DFT results

Task: estimate the DFT (r2SCAN) result for Bi2Ge2Sc5 (Cmce).
Answer: total magnetic moment per atom 0.00 μB/atom

Q: What does phonons at Γ and the response to a field (r2SCAN+rVV10) give for AgGaS4Zn2 (I-42m)?
A: The relative permittivity εr (static, AMSET input) is 8.7 and the ħω_po is 40 meV.

Q: What does hybrid DFT (HSE06) give for Cu2MgIn2S5 (Cm)?
A: The κph at 300 K along the most thermally conductive direction, from the BTE at the HSE06 level is 6.09 W/(m·K).

Task: estimate the r2SCAN+rVV10 result for Ba2BiSb2 (Immm).
Answer: density 6.60 g/cm³, energy relative to competing phases -4 meV atom⁻¹, cohesive energy per atom 3.54 eV atom⁻¹ and DOS at EF 0.43 per eV per atom

Task: estimate the DD-RSH-CAM with spin-orbit coupling result for indium orthoniobate (C2/m).
Answer: calculated E_gap 6.49 eV

Q: What does DFT (r2SCAN) give for Li2SrZn2Si2 (R-3m)?
A: The lowest plasma energy Ep over electric-field directions is 2.13 eV, the plasma frequency anisotropy ωp,mid/ωp,max along the principal axes is 1, the solar absorptance αs (flat surface) is 60 %, the visible light transmittance of a film 10 nm thick is 36 %, the plasmonic quality factor −ε1/ε2 at 633 nm is 0.00 and the 633 nm reflectivity is 39 %.

Q: What does DFT-PBEsol give for LaY2Ge4 (Immm)?
A: The intrinsic (phonon-limited) resistivity along the easy transport direction at 300 K is 26.39 uOhm cm, the ratio of the largest to the smallest principal resistivity is 3.17, the phonon contribution to the electrical resistivity at 77 K (Ziman formula) is 6.95 uOhm cm, the temperature coefficient of the phonon-limited resistivity at 300 K is 0.357 % per K, the Drude transport lifetime τtr at T = 300 K is 12.0 fs and the DFT-PBEsol intraband plasma frequency is 3.15 eV.

Q: What does phonons alone in r2SCAN, at 300 K give for Pd2Ag (Immm) (spin-orbit: if heavy)?
A: The intrinsic (phonon-limited) resistivity ρ at 300 K is 5.82 uOhm cm and the electron mean free path λ at 300 K (r2SCAN, with any SOC correction) is 21.4 nm.

Task: estimate the DFT (r2SCAN) result for the Ga3Ru4Sc(211) surface (Im-3m).
Answer: work function Φ 4.25 eV

Q: What does DFT (r2SCAN) give for the (01-11) surface of Dy2Cr2Fe12Al3 (R-3m)?
A: The surface energy is 1.85 J/m².

Q: What does DFT (r2SCAN) give for PdPt2Sb2 (R-3m)?
A: The density is 12.33 g/cm³, the energy relative to competing phases is 2 meV atom⁻¹, the cohesive energy per atom is 4.53 eV atom⁻¹ and the DOS at EF is 0.35 per eV per atom.

Q: What does DFT (r2SCAN) give for MgRu2Ta (Fm-3m)?
A: The density is 11.26 g/cm³, the energy relative to competing phases is 10 meV atom⁻¹, the cohesive energy per atom is 5.94 eV atom⁻¹ and the DOS at EF is 0.70 per eV per atom.

Task: estimate the r2SCAN+rVV10 result for TaTe5 (Cmcm).
Answer: total magnetic moment per atom 0.00 μB/atom

Task: estimate the AMSET (on r2SCAN's bands) result for stannite Cu2SiTe4Zn.
Answer: electron mobility in the photodiode 597.1 cm2/V·s and hole mobility in the photodiode 290.7 cm2/V·s

Q: What does r2SCAN+rVV10 give for SrHgPb (P63mc)?
A: The total magnetic moment per atom is 0.00 μB/atom.

Task: estimate the DFT (r2SCAN) result for Mn3Na2O7 (P-1).
Answer: formation enthalpy -2.06 eV atom⁻¹

Task: estimate the r2SCAN+U result for gamma-C2S.
Answer: V/N 13.7 Å3/atom
In the lab, Ca2SiO4 (Pnma) shows a volume of 13.72 Å³/atom (diffraction).

Task: estimate the r2SCAN+rVV10, with independent particles result for GaSnBi (I4mm).
Answer: 193 nm k value of the film 2.09 and film n at 193 nm 0.31

Task: estimate the DFT (r2SCAN) result for MnRh4In3 (P4/mmm).
Answer: formation enthalpy -0.54 eV atom⁻¹

Task: estimate the PBEsol, with independent particles result for rutile-type ruthenium oxide (gap: HSE06).
Answer: film thickness required to reach an optical density of 3 at 193 nm 87 nm, film n at 193 nm 2.25 and 193 nm k value of the film 1.20

Q: What does DFT (r2SCAN) give for CoGeHf (Pnma)?
A: The density is 11.38 g/cm³, the energy relative to competing phases is -74 meV atom⁻¹, the cohesive energy per atom is 5.64 eV atom⁻¹ and the DOS at EF is 0.41 per eV per atom.

Task: estimate the r2SCAN+rVV10 result for the Sr2Te6Y3(001) surface (C2/m).
Answer: surface energy 0.69 J/m²

Q: What does r2SCAN+rVV10 give for the (100) surface of cristobalite-like GeSe2 (I-42d)?
A: The surface energy is 0.49 J/m².

Task: estimate the r2SCAN+DMFT at 600 K result for MgRuO4 (P21/c) (double counting: following, bands: r2scan, kelvin: 600).
Answer: relative change in resistivity for a tenfold reduction in the assumed scattering rate 31 %, S²σ (paramagnetic, DMFT, T = 600 K) 0.2 μW/(cm K²) and paramagnetic-state electron thermal conductivity at 600 K from dynamical mean-field theory 3.5 W/(m·K)